First-principles data

Calculations on Ir2 Nb1 (I4/mmm, tetragonal) with HSE06 hybrid DFT (remark: doubtful: it relaxed to a cell whose proportions differ from the given one's by over 8%) yield a volume per atom of 16 A^3/atom.
With optB86b-vdW, we obtain for thortveitite-type scandium disilicate (under uniaxial strain of +0.5% in the [001] direction) a volume per atom of 12 A^3/atom. Measurements on unstrained Sc2Si2O7 (C2/m) find a volume of 11.47 Å³/atom (diffraction).